Simulation summary

rock-salt stannous selenide in Fm-3m | PET-OMAD-S (machine-learned potential) | Hill shear modulus: 22.42 GPa | Young's modulus (Voigt–Reuss–Hill average): 59.40 GPa | stiffness matrix element C11: 136.4 GPa | stiffness matrix element C12: 16.62 GPa | stiffness matrix element C44: 9.94 GPa | Hill-averaged Poisson ratio: 0.325; vs experiment: SnSe (Pnma): Poisson's ratio = 0.37 (ultrasonic pulse echo); SnSe (α, Pnma): shear modulus = 16 GPa, Young's modulus = 39 GPa
NaYS2 in R-3m | PBEsol | atomic volume: 22.1 Å³ per atom; vs experiment: volume = 22.49 Å³/atom (302 K, diffraction)